At the DFT (PBE) level, pyrite-type rhodium disulphide shows a mean atomic volume of 15.8 Å³/atom. In the lab, it shows a volume of 14.40 Å³/atom (diffraction).
At the r²SCAN+rVV10 level, rock-salt yttrium monoselenide shows a mean atomic volume of 23.6 Å³/atom. When it is measured, the volume is 23.19 Å³/atom (diffraction).
According to r2SCAN meta-GGA, Li2PbO2 [C2/m] has a mean atomic volume of 14.2 Å³/atom.
At the DFT (PBE) level, Li₂MoO₄ (lithium orthomolybdate) [P2₁, No. 4] shows a mean atomic volume of 19.2 Å³/atom. As measured, Li2MoO4 (R-3) has a volume of 13.49 Å³/atom (150 K, diffraction).
At the r²SCAN+rVV10 level, CuInTeS [I212121] shows a mean atomic volume of 25.1 Å³/atom.
At the r²SCAN+rVV10 level, Mn₂ZrN₂ [C2/m, No. 12] shows a mean atomic volume of 12.1 Å³/atom.
At the r²SCAN+rVV10 level, Cs₂C₇N₁₀ [P1, No. 1] shows a mean atomic volume of 16.6 Å³/atom.
According to r2SCAN meta-GGA, Lu₂HgS₄ [Fd-3m, No. 227] has a mean atomic volume of 24.3 Å³/atom.
At the r²SCAN+U level, YCrF₆ [Fm-3m, No. 225] shows a mean atomic volume of 16.9 Å³/atom.
At the r2SCAN meta-GGA level, AlV₂BO₈ [I-4, No. 82] shows a mean atomic volume of 16.8 Å³/atom.
At the r²SCAN+U level, NaCrTc2O6 [R3] shows a mean atomic volume of 10.9 Å³/atom.
At the r2SCAN meta-GGA level, O1-CoO2 [P-3m1] shows a mean atomic volume of 10.2 Å³/atom. Measurements on CoO2 (Cm) find a volume of 10.12 Å³/atom (diffraction).
According to DFT (PBE), Sr₂MnP₂ [Ibam, No. 72] has a mean atomic volume of 24.9 Å³/atom.
According to r²SCAN+U, K₄MgCr₂F₁₁ [C2/c, No. 15] has a mean atomic volume of 14.7 Å³/atom.
According to DFT (PBE), MgRhIn [Pmmm, No. 47] has a mean atomic volume of 20.8 Å³/atom.
At the r2SCAN meta-GGA level, Rb₃Sc₂CrO₆ [C2/m, No. 12] shows a mean atomic volume of 14.1 Å³/atom.
According to r2SCAN meta-GGA, Ni₅Ge₃ [C2/c, No. 15] has a mean atomic volume of 12.1 Å³/atom.
At the r²SCAN+U level, CoPt3O4 [C2/m] shows a mean atomic volume of 12.1 Å³/atom.
According to r2SCAN meta-GGA, Rh₃Se₈ [R-3, No. 148] has a mean atomic volume of 19.8 Å³/atom. As measured, it has a volume of 19.54 Å³/atom (diffraction).
At the r2SCAN meta-GGA level, full-Heusler LuPd₂Pb shows a mean atomic volume of 19.3 Å³/atom.
At the r²SCAN+rVV10 level, Rb₂PbCl₆ (rubidium hexachloroplumbate(IV)) [Fm-3m, No. 225] shows a mean atomic volume of 28.9 Å³/atom. Experimentally, Rb2PbCl6 (Fm-3m) has a volume of 29.46 Å³/atom (diffraction).
According to r2SCAN meta-GGA, LiTaWO₆ [R3, No. 146] has a mean atomic volume of 11.6 Å³/atom.
At the r2SCAN meta-GGA level, Cr₃V₂S₆Cl₂ [P-3m1, No. 164] shows a mean atomic volume of 18.0 Å³/atom.
At the DFT (PBE) level, ScCo2In [Fm-3m] shows a mean atomic volume of 14.9 Å³/atom.